DFT results

Ga3PAs2 (Cm, no. 8), Cm order with 44% unlike pairs / PBE0@PBE / computed energy gap: 2.26 eV
Pb2SnHfO6 (R3m, no. 160) / DFT-PBEsol (remark: doubtful) / closest interatomic contact involving lead: 2.469 Å
C2GeSi (C2/m, no. 12), at 3 GPa / PBE+D3 / electronic density of states near the Fermi level (within about 0.2 eV): 0.151 states/eV per atom
Pd (Fm-3m), +1% uniaxial strain along [111], other dimensions held / DFT (r2SCAN) / electronic density of states near the Fermi level (within about 0.2 eV): 2.095 states/eV per atom / mean carrier speed at the Fermi energy: 2.848 10⁵ m/s / E(ε) − E(0): 1.204 meV/atom / uniaxial stress (+ tensile, − compressive): 2.562 GPa
Zn4GeSiO8 (I-4) / DFT-PBEsol / a-axis lattice constant: 7.085 Å / unit cell dimension c: 6.541 Å / density ρ: 4.959 g/cm^3 / ⟨dNN⟩: 1.778 Å / min. Zn–1NN distance: 1.953 Å / maximum distance from Zn to its first-shell neighbors: 1.971 Å
KScHf2O6 (Amm2, no. 38) / MACE-MPA-0+D3(BJ) (machine-learned potential) (remark: without LO-TO splitting) / highest-frequency Γ mode without LO–TO splitting: 802 cm⁻¹
zinc aluminate spinel, -1.2% biaxial strain in the (001) plane / SevenNet-0 (machine-learned potential) / E(ε) − E(0): 2.167 meV/atom / average in-plane normal stress (+ tensile, − compressive): -2.993 GPa
Al (Fm-3m) / DFT (LDA) / average volume per atom: 15.9 Å³ per atom; vs observed: volume 16.60 Å³/atom (diffraction)
MnFePd3Pt3 (P2/m, no. 10) / MACE-MPA-0 (machine-learned potential) / shear modulus (VRH average): 79.38 GPa / aggregate Young's modulus Y (VRH): 209.6 GPa / Poisson's ratio from the Hill-averaged bulk and shear moduli: 0.320 / isotropic aggregate VP: 4.632 km/s / transverse wave speed cT in a polycrystalline solid: 2.383 km/s / elastic-constant Debye temperature TD: 321.6 K
Mg2As2O7 (C2/m), on the lattice of Cd2As2O7 / DFT-PBE / ⟨dNN⟩: 1.827 Å / average nearest-neighbor distance at the 6-coordinate Mg site: 2.301 Å
Cu2CdSnO4 (P-3m1, no. 164), +1.6% biaxial strain in the (11-20) plane / DFT (LDA) (remark: doubtful: the average over energy may be far from the value at the Fermi level itself, and can even change the other way) / electronic density of states near the Fermi level (within about 0.2 eV): 0.547 states/eV per atom
TiTaSiGe (Pmmm) / PET-OMAD-S (machine-learned potential) (remark: without LO-TO splitting) / highest-frequency Γ mode without LO–TO splitting: 372 cm⁻¹
In3AlGa2P6 (P31m, no. 157), +1% biaxial strain in the (0001) plane / HSE06@PBE / computed smallest direct gap: 1.658 eV
cubic zinc sulfide / Stillinger-Weber (force field) / bulk elastic modulus: 79 GPa; vs observed: bulk modulus 76.9 GPa (sphalerite)
cubic perovskite calcium hafnate (Pm-3m, no. 221), at 1.5 GPa / HSEsol / computed energy gap: 5.21 eV
8H-silicon carbide, +3% biaxial strain in the (0001) plane, other dimensions held / HSE06@PBE / computed smallest direct gap: 3.859 eV; vs observed: unstrained SiC (3C, F-43m): smallest direct gap 6.0 eV (298 K)
In4AlBN6 (P3m1, no. 156), at 12 GPa / HSE06@PBE / computed energy gap: 1.20 eV
Y3AlN4 (I4/mmm, no. 139), Immm order with 50% unlike pairs / PW91 (remark: doubtful: it includes the strain energy of another functional's geometry) / formation enthalpy: -1.43 eV atom⁻¹
CrMoO6 (P4/mmm, no. 123) / LAK / electronic density of states near the Fermi level (within about 0.2 eV): 0.426 states/eV per atom
SnSi3C4 (P3m1, no. 156), +3% biaxial strain in the (0001) plane, other dimensions held / GW (G0W0 from PBE) / computed energy gap: 1.94 eV
hexagonal diamond silicon (P6_3/mmc, no. 194), +1% biaxial strain in the (10-10) plane, other dimensions held / spline MEAM (force field) (remark: without LO-TO splitting) / highest-frequency Γ mode without LO–TO splitting: 481 cm⁻¹; vs observed: unstrained Si (4-layer polytype, P63/mmc): highest zone-centre phonon 516 cm⁻¹ (powder, Raman at room temperature)
beta1-PdZn, +2% uniaxial strain along [100] / PW91 / average volume per atom: 14.4 Å³ per atom; vs observed: unstrained PdZn (P4/mmm): volume 14.06 Å³/atom (diffraction)
ScCo3P2 (P6/mmm, no. 191), +3.6% shear strain between [1-100] and [0001] / DFT-PBE / electronic density of states near the Fermi level (within about 0.2 eV): 0.644 states/eV per atom / spin polarisation of the electronic states near the Fermi level: 12.12 % / highest spin magnetic moment among all atomic sites: 0.047 Bohr magnetons / E(ε) − E(0): 4.809 meV/atom / shearing stress (τ): 3.420 GPa
TiGaSb (Fdd2, no. 43) / DFT-PBEsol / computed energy gap: 0.00 eV
MnCoNi2 (Pmmm) / DFT-PBEsol / a-axis lattice constant: 2.461 Å / b-axis length: 3.505 Å / unit cell dimension c: 4.939 Å / density ρ: 9.013 g/cm^3 / ⟨dNN⟩: 2.438 Å / min. Ni–1NN distance: 2.417 Å
Ba3ZrTi2O9 (Cmmm, no. 65), +1.6% uniaxial strain along [100] / rigid-ion Morse (force field) / average volume per atom: 13.6 Å³ per atom
LaSi2TaO8 (I-4m2, no. 119) / SevenNet-l3i5 (machine-learned potential) / c44: 49.97 GPa / Poisson's ratio from the Hill-averaged bulk and shear moduli: 0.340 / isotropic aggregate VP: 6.614 km/s / transverse wave speed cT in a polycrystalline solid: 3.255 km/s / elastic-constant Debye temperature TD: 474.8 K
BaSrNb2O6 (Fm-3m, no. 225) / MACE-MPA-0 (machine-learned potential) / average volume per atom: 13.9 Å³ per atom
NbSiC2 (P63mc), P3m1 order with 50% unlike pairs / DFT-PBEsol / average volume per atom: 12.1 Å³ per atom
TiCr2O6 (P4_2/mnm, no. 136) / DFT (r2SCAN) / highest spin magnetic moment among all atomic sites: 2.270 Bohr magnetons
In2GaN3 (I4/mmm, no. 139), on the lattice of Sc2GaN3 / PET-OMat-S (machine-learned potential) / shear modulus (VRH average): 121.9 GPa / aggregate Young's modulus Y (VRH): 314.8 GPa / c11: 413.0 GPa / c12: 153.2 GPa / c13: 179.6 GPa / c33: 409.6 GPa
barium cadmium tantalate (P-3m1, no. 164), +0.75% biaxial strain in the (0001) plane / SevenNet-0 (machine-learned potential) / E(ε) − E(0): 1.188 meV/atom / average in-plane normal stress (+ tensile, − compressive): 1.671 GPa